DFT results

Within DFT-r2SCAN, CdCo7O8 (space group #8) is found to have a magnetization M of 0.19 Bohr magnetons per atom. Within DFT-PBEsol, Nb4ZrN5 (space group R-3m) is found to have a formation enthalpy of -1.36 eV per atom. Within HSE06@PBE, ordered Sn0.5Si0.5O2 (space group #5) is found to have a theoretical band gap of 4.13 eV. DyY (space group #166) was studied in PET-OMat-S (machine-learned potential), where its volume equals 31.8 Å3/atom. Fe2CoNi2 (space group I4mm) (-1.2% uniaxial strain along [001]) was studied in DFT-PBEsol, where its theoretical band gap equals 0.00 eV. Within r2SCAN+rVV10, Ge3Pb (space group #187) is found to have a volume of 27.0 Å3/atom. rhombohedral aluminium carbide (space group #166) (+3% uniaxial strain along [0001], other dimensions held) was studied in DFT-PBEsol (remark: without LO-TO splitting), where its highest-frequency Γ mode without LO–TO splitting equals 788 cm^-1. When Al4C3 (R-3m) is measured, the highest zone-centre phonon is 864 cm⁻¹ (the highest of six Raman-active modes, at room temperature, by Raman spectroscopy, on a powder). tetragonal rutile stannic oxide (+1.6% uniaxial strain along [001]) was studied in DFT-PBE, where its theoretical min. direct gap equals 0.960 eV. When unstrained SnO2 (P42/mnm) is measured, the band gap is 3.47 eV (298 K). Within PET-OMat-S (machine-learned potential), ordered W0.5Mo0.5Si2 (space group #3) is found to have a VRH shear modulus G of 129.7 GPa and a VRH Young's modulus of 321.2 GPa. Ba2O6SnTi (space group #123) was studied in DFT-PBE, where its min. optical phonon freq. at Γ (imag. as negative) equals -306.8 cm^-1. L12 Rh3V was studied in DFT-PBEsol, where its elastic stiffness coefficient c44 equals 220.6 GPa, its νH equals 0.245, its isotropic aggregate VP equals 6.813 km/s, its polycrystalline shear wave velocity equals 3.960 km/s and its θD^el equals 553.0 K. Within DFT-PBE, CuPt-ordered In0.5Ga0.5Sb (space group #160) (at 8 GPa) (remark: without LO-TO splitting) is found to have a highest-frequency Γ mode without LO–TO splitting of 239 cm^-1. ordered CdS0.4Se0.4Te0.2 (space group #119) was studied in r2SCANh, where its theoretical min. direct gap equals 1.486 eV. Within revPBE, a 2D sheet of SSeTi is found to have an electron work function of 5.39 eV. Within PET-MAD-S 1.6 (machine-learned potential), Au2CuSb2 (space group #139) is found to have a min. optical phonon freq. at Γ (imag. as negative) of -54.55 cm^-1. Cd4Se3Te3Zn2 (space group #8) (-3.6% uniaxial strain along [010], other dimensions held) was studied in DFT-PBE, where its directionally averaged hole effective mass (harmonic mean) equals 0.152 m_e and its σ_uniaxial (tensile > 0) equals -2.489 GPa.